First-principles data

Within r²SCAN+rVV10, Cu7Au [P4/mmm] is found to have a volume of 12.1 Å³ per atom.
Within r2SCAN, Ba3HfSn12O16 [Pm, no. 6] is found to have a volume of 19.7 Å³ per atom.
Within r2SCAN, MnFeAs [P-62m, no. 189] is found to have a volume of 14.2 Å³ per atom. In the lab, it shows a volume of 13.38 Å³/atom (diffraction).
Within r2SCAN, LuNb2B4 [Immm, no. 71] is found to have a volume of 11.2 Å³ per atom.